| compound | space group | system | functional | remark | result | lab value |
|---|---|---|---|---|---|---|
| zinc diazide | I-42d, No. 122 | - | r2SCAN meta-GGA | - | net magnetic moment μ 0.00 μB/atom | - |
| Ca-Ni-Al compound CaNi2Al3 | P6/mmm, No. 191 | - | r²SCAN+rVV10 | - | calculated band gap Eg 0.00 eV | - |
| LiBaH3 | Pm-3m | - | r2SCAN meta-GGA | - | D_calc 3.83 g/cm^3; energy relative to competing phases -58 meV per atom; energy of cohesion 2.75 eV atom⁻¹ | density 3.756 g/cm³ (perovskite, X-ray powder diffraction) |
| Cl6CsGeSc | F-43m, No. 216 | - | HSE06 hybrid DFT | - | calculated direct band gap 4.16 eV | - |
| BeClN3 | Pmma, No. 51 | - | r²SCAN+rVV10 | - | minimum optical vibrational frequency -18 cm^-1; highest zone-centre vibrational frequency including the LO shift 2476 cm^-1 | - |
| 1H-AlCaSi | P-6m2, No. 187 | - | r2SCAN meta-GGA | - | V/N 22.3 Å3/atom | - |
| As2BK3 | C2/c, No. 15 | - | r²SCAN+rVV10 with independent particles and HSE06's gap, where absorption reaches 1 per μm | by direct transitions alone, 0.52 eV above the indirect gap | absorption onset (α = 1 μm⁻¹) 2.63 eV | - |
| barium palladium telluride (Ba2PdTe) | R-3m, No. 166 | - | HSE06 hybrid DFT | - | calculated direct band gap 1.13 eV; D_calc 5.32 g/cm^3 | - |
| Cd-Pb-Bi compound CdPbBi2 | P4/mmm, No. 123 | - | r²SCAN+rVV10 | - | D_calc 10.61 g/cm^3; energy of cohesion 2.26 eV atom⁻¹; DOS at EF 0.595 per eV per atom | - |
| alpha-ZrNCl | Pmmn | - | vdW-DF-cx | - | heat of formation -1.96 eV atom⁻¹ | - |
| CsF7Sb2 | C2, No. 5 | - | r2SCAN meta-GGA | - | heat of formation -2.65 eV atom⁻¹ | - |
| Eu2SnCl6 | Immm | - | r²SCAN+rVV10 | - | heat of formation -2.26 eV atom⁻¹ | - |
| GaSe | P-6m2 | - | r²SCAN+D4 | - | calculated direct band gap 1.48 eV | smallest direct gap 2.02 eV (2H epsilon layered hexagonal, 300 K, optical absorption) |
| LiVN2 | I-42d | - | HSE06 hybrid DFT | - | calculated band gap Eg 2.26 eV | - |
| SbTeY | P4/nmm, No. 129 | - | r²SCAN+rVV10, for the best-conducting or the mean polarisation | - | Epl of the lowest plasmon mode (best-conducting or average polarization) 16.42 eV | - |
| Mn3NSn antiperovskite | - | double counting: fixed, kelvin: 600 | PBEsol+DMFT at 600 K with a fixed double counting | - | proportion of states on the magnetic ions at the poorer edge of the DMFT band gap, defined as 0 if the gap is absent or set by a broad band 0.0 % | - |
| CHf3S2 | R-3m, No. 166 | - | r2SCAN meta-GGA | - | D_calc 10.88 g/cm^3; energy relative to competing phases 49 meV per atom; energy of cohesion 6.94 eV atom⁻¹; DOS at EF 0.17 per eV per atom | - |
| AlNbO3 | P-6m2 | - | QSGW | - | Eg^dir (QSGW) 2.91 eV | - |
| WReAl | P4/nmm | - | r²SCAN, quasi-harmonic to first order | - | αV/3 at room temperature (r2SCAN) 5.5 ×10⁻⁶ K⁻¹; average linear thermal expansion coefficient from 300 to 1000 K calculated with r2SCAN 5.9 ×10⁻⁶ K⁻¹; r2SCAN-calculated mean Grüneisen constant at room temperature 1.68; (∂P/∂T)_V at room temperature (r2SCAN) 4.26 MPa/K | - |
| CuNbCl6 | R-3 | - | HSE06 hybrid DFT | - | calculated direct band gap 1.67 eV | - |
| radium lanthanum tantalum oxide (Ra2LaTaO6) | C2/m, No. 12 | temperature: 300 | r2SCAN meta-GGA | - | lattice thermal conductivity along the most conductive direction at room temperature (BTE, r2SCAN) 1.15 W/(m K); isotopically pure average lattice thermal conductivity at room temperature (r2SCAN, BTE) 1.13 W/(m K); Γ_4ph/Γ_total of heat-carrying phonons at room temperature (r2SCAN, BTE) 26 %; thermal-conductivity-weighted median phonon mean free path at room temperature from r2SCAN BTE calculations 1.2 nm | - |
| Rb-K-Zn-Sn compound RbK7ZnSn | P3m1, No. 156 | - | r2SCAN meta-GGA | - | heat of formation -0.07 eV atom⁻¹ | - |
| α-dilithium oxide | - | - | r2SCAN meta-GGA | - | m*_DOS,e 1.12 m0; effective electron mass mn* in the direction of lowest mass 0.52 m0; effective electron mass mn* in the direction of largest mass 0.52 m0; DOS effective mass md* for holes 7.14 m0; hole effective mass in the lightest direction 2.18 m0; hole effective mass in the heaviest direction 2.18 m0 | - |
| CuAl4Sb3Te2 | I-4m2 | - | HSE06 hybrid DFT | - | calculated band gap Eg 1.57 eV | - |